zinc-blende BiGa, -3% (110) biaxial strain; DFT-PBE; mass per unit volume: 7.154 g/cm3; nearest-neighbor distance averaged over all atoms: 2.747 Å; shortest Bi–neighbor distance in the first coordination shell: 2.747 Å; longest Bi–neighbour distance in the first coordination sphere: 2.776 Å; lattice strain Δd/d<sub>0</sub> of the (110) planes: 2.317 %
hcp Ta (P63/mmc); DFT-PBE; mass per unit volume: 16.04 g/cm3; nearest-neighbor distance averaged over all atoms: 2.901 Å; unit cell dimension a: 2.901 Å; c lattice constant: 5.141 Å; minimum nearest-neighbour distance for Ta: 2.901 Å [lab value: Ta (cubic, Im-3m): density 16.6 g/cm³]
ZrCu2Au (Fm-3m); DFT-PBE; mass per unit volume: 10.96 g/cm3; nearest-neighbor distance averaged over all atoms: 2.734 Å; unit cell dimension a: 6.313 Å; Au-site bond length averaged over the 8 nearest neighbours: 2.734 Å
Hg2AgF3 (P-3m1); DFT-PBEsol; mass per unit volume: 10.50 g/cm3; nearest-neighbor distance averaged over all atoms: 2.512 Å; unit cell dimension a: 3.063 Å; c lattice constant: 11.02 Å; Hg-site bond length averaged over the 6 nearest neighbours: 2.619 Å
SSeSn<sub>2</sub> (R-3m); DFT-PBEsol; mass per unit volume: 5.790 g/cm3; nearest-neighbor distance averaged over all atoms: 2.904 Å; unit cell dimension a: 4.137 Å; c lattice constant: 20.23 Å; Sn-site bond length averaged over the 6 nearest neighbours: 2.924 Å
Ca<sub>3</sub>O<sub>4</sub>Zn (Pm-3m); DFT-PBE; mass per unit volume: 3.910 g/cm3; nearest-neighbor distance averaged over all atoms: 2.366 Å; unit cell dimension a: 4.733 Å; Ca-site bond length averaged over the 6 nearest neighbours: 2.366 Å
HfO<sub>6</sub>SnSr<sub>2</sub> (P4/mcc); DFT (r2SCAN); mass per unit volume: 7.017 g/cm3; nearest-neighbor distance averaged over all atoms: 2.171 Å; unit cell dimension a: 5.707 Å; c lattice constant: 8.260 Å
MoTi3Ge4 (R3); DFT-PBEsol; mass per unit volume: 7.060 g/cm3; nearest-neighbor distance averaged over all atoms: 2.562 Å; unit cell dimension a: 7.104 Å; c lattice constant: 8.557 Å; Ti-site bond length averaged over the 13 nearest neighbours: 2.862 Å
BiNbSi2 (P63mc); r2SCAN+D3(BJ); mass per unit volume: 5.642 g/cm3; nearest-neighbor distance averaged over all atoms: 2.544 Å; unit cell dimension a: 3.990 Å; c lattice constant: 15.29 Å; mean first-shell distance ⟨R⟩ for the Si site: 2.577 Å
CuGaSeTe (Cm); DFT-PBEsol; mass per unit volume: 6.886 g/cm3; nearest-neighbor distance averaged over all atoms: 2.555 Å; unit cell dimension a: 16.74 Å; lattice constant b: 3.849 Å; c lattice constant: 7.829 Å; angle β between the conventional lattice vectors a and c: 103.0 degrees
C<sub>3</sub>HfSi<sub>2</sub> (P3m1); rev-vdW-DF2; mass per unit volume: 6.411 g/cm3; nearest-neighbor distance averaged over all atoms: 1.883 Å; unit cell dimension a: 2.900 Å; c lattice constant: 9.624 Å; mean first-shell distance ⟨R⟩ for the Hf site: 2.255 Å
CaI<sub>6</sub>Pb<sub>2</sub> (P3m1); rev-vdW-DF2; mass per unit volume: 5.342 g/cm3; nearest-neighbor distance averaged over all atoms: 3.212 Å; unit cell dimension a: 4.536 Å; c lattice constant: 21.21 Å; Ca-site bond length averaged over the 6 nearest neighbours: 3.146 Å
gaspéite (CNiO<sub>3</sub>), AFM stacking of FM (10-10) layers; DFT-PBE; mass per unit volume: 4.277 g/cm3; nearest-neighbor distance averaged over all atoms: 1.454 Å [lab value: CNiO3 (rhombohedral, R-3c): density 4.389 g/cm³]
O<sub>2</sub>SnZn (P4mm); PBE+D3(BJ); mass per unit volume: 5.350 g/cm3; nearest-neighbor distance averaged over all atoms: 2.076 Å; unit cell dimension a: 3.888 Å; c lattice constant: 4.437 Å; Zn-site bond length averaged over the 4 nearest neighbours: 2.021 Å
spinel N<sub>4</sub>Sn<sub>3</sub> (Fd-3m); DFT-PBEsol; mass per unit volume: 7.400 g/cm3; nearest-neighbor distance averaged over all atoms: 2.123 Å; unit cell dimension a: 9.045 Å; mean first-shell distance ⟨R⟩ for the Sn site: 2.162 Å [lab value: density 7.42 g/cm³ (γ, spinel), a = 9.037 Å (powder, neutron diffraction)]
Al<sub>3</sub>As<sub>2</sub>BSb<sub>2</sub> (Pmm2); DFT-PBE; mass per unit volume: 4.196 g/cm3; nearest-neighbor distance averaged over all atoms: 2.461 Å; unit cell dimension a: 4.045 Å; lattice constant b: 4.048 Å; c lattice constant: 11.72 Å; Sb-site bond length averaged over the 4 nearest neighbours: 2.566 Å
CaO<sub>6</sub>PbZr<sub>2</sub> (P4/mmm); DFT (r2SCAN); mass per unit volume: 6.177 g/cm3; nearest-neighbor distance averaged over all atoms: 2.227 Å; unit cell dimension a: 4.133 Å; c lattice constant: 8.274 Å; Pb-site bond length averaged over the 12 nearest neighbours: 2.965 Å
HfN<sub>3</sub>WZr (P3m1); DFT-PBEsol; mass per unit volume: 12.50 g/cm3; nearest-neighbor distance averaged over all atoms: 2.204 Å; unit cell dimension a: 3.148 Å; c lattice constant: 7.668 Å; W-site bond length averaged over the 6 nearest neighbours: 2.178 Å
As<sub>3</sub>In<sub>4</sub>P (Pc); DFT (LDA); mass per unit volume: 5.594 g/cm3; nearest-neighbor distance averaged over all atoms: 2.562 Å; unit cell dimension a: 7.303 Å; lattice constant b: 8.446 Å; c lattice constant: 7.295 Å; angle β between the conventional lattice vectors a and c: 109.4 degrees
Ga<sub>2</sub>S<sub>4</sub>Zn (P-42m); PBE+D3(BJ); mass per unit volume: 3.882 g/cm3; nearest-neighbor distance averaged over all atoms: 2.303 Å; unit cell dimension a: 5.170 Å; c lattice constant: 5.331 Å; minimum nearest-neighbour distance for Ga: 2.298 Å [lab value: Ga2S4Zn (thiogallate, I-4): density 3.8 g/cm³]
BiCa<sub>3</sub>NbO<sub>7</sub> (I4mm); DFT-PBE; mass per unit volume: 4.267 g/cm3; nearest-neighbor distance averaged over all atoms: 2.106 Å; unit cell dimension a: 3.877 Å; c lattice constant: 27.66 Å; Nb-site bond length averaged over the 6 nearest neighbours: 1.963 Å
SbTaP2Cl2 (P-6m2); PBE+D3(BJ); mass per unit volume: 5.251 g/cm3; nearest-neighbor distance averaged over all atoms: 2.673 Å; unit cell dimension a: 3.681 Å; c lattice constant: 11.74 Å; P-site bond length averaged over the 3 nearest neighbours: 2.443 Å
AlLa<sub>5</sub>O<sub>9</sub> (P3m1); DFT-PBE; mass per unit volume: 6.188 g/cm3; nearest-neighbor distance averaged over all atoms: 2.318 Å; unit cell dimension a: 3.864 Å; c lattice constant: 17.96 Å; Al-site bond length averaged over the 4 nearest neighbours: 2.130 Å
cubic Laves phase Pt<sub>2</sub>Y; DFT (LDA); mass per unit volume: 14.78 g/cm3; nearest-neighbor distance averaged over all atoms: 2.823 Å; unit cell dimension a: 7.551 Å; Pt-site bond length averaged over the 6 nearest neighbours: 2.670 Å [lab value: a = 7.607 Å (C15 Cu2Mg type)]
spinel CdSe<sub>4</sub>Y<sub>2</sub> (Fd-3m); DFT-PBEsol; mass per unit volume: 5.128 g/cm3; nearest-neighbor distance averaged over all atoms: 2.699 Å; unit cell dimension a: 11.62 Å; Y-site bond length averaged over the 6 nearest neighbours: 2.833 Å [lab value: a = 11.66 Å (experimental value from ICSD)]
NaS<sub>2</sub>Yb (R-3m); DFT-PBEsol; mass per unit volume: 5.080 g/cm3; nearest-neighbor distance averaged over all atoms: 2.725 Å; unit cell dimension a: 3.864 Å; c lattice constant: 19.74 Å; S-site bond length averaged over the 6 nearest neighbours: 2.775 Å [lab value: a = 3.895, c = 19.831 Å (rhombohedral alpha-NaFeO2 delafossite, hexagonal setting, X-ray diffraction)]
Al2Ir (P4/mmm); DFT-PBE; mass per unit volume: 7.899 g/cm3; nearest-neighbor distance averaged over all atoms: 2.564 Å; unit cell dimension a: 4.286 Å; c lattice constant: 2.817 Å; Ir-site bond length averaged over the 10 nearest neighbours: 2.615 Å
BCuO<sub>2</sub> (I-42d); DFT-PBE; mass per unit volume: 5.339 g/cm3; nearest-neighbor distance averaged over all atoms: 1.662 Å; unit cell dimension a: 4.370 Å; c lattice constant: 6.929 Å; Cu-site bond length averaged over the 4 nearest neighbours: 2.137 Å
BaO<sub>3</sub>Re (P6<sub>3</sub>mc); DFT-PBEsol; mass per unit volume: 8.068 g/cm3; nearest-neighbor distance averaged over all atoms: 2.156 Å; unit cell dimension a: 5.741 Å; c lattice constant: 5.357 Å; Ba-site bond length averaged over the 3 nearest neighbours: 2.745 Å
HfTiSiGe (Pm); DFT-PBEsol; mass per unit volume: 8.380 g/cm3; nearest-neighbor distance averaged over all atoms: 2.561 Å; unit cell dimension a: 5.152 Å; lattice constant b: 3.734 Å; c lattice constant: 6.740 Å; angle β between the conventional lattice vectors a and c: 90.69 degrees
Se<sub>5</sub>TaV (Pm); DFT-PBEsol; mass per unit volume: 5.365 g/cm3; nearest-neighbor distance averaged over all atoms: 2.382 Å; unit cell dimension a: 6.550 Å; lattice constant b: 3.884 Å; c lattice constant: 7.625 Å; angle β between the conventional lattice vectors a and c: 90.68 degrees
CaO<sub>2</sub> (I4/mmm); DFT (r2SCAN); mass per unit volume: 3.308 g/cm3; nearest-neighbor distance averaged over all atoms: 1.817 Å; unit cell dimension a: 3.282 Å; c lattice constant: 6.718 Å; Ca-site bond length averaged over the 10 nearest neighbours: 2.473 Å [lab value: density 3.23 g/cm³, a = 3.54, c = 5.91 Å (C11)]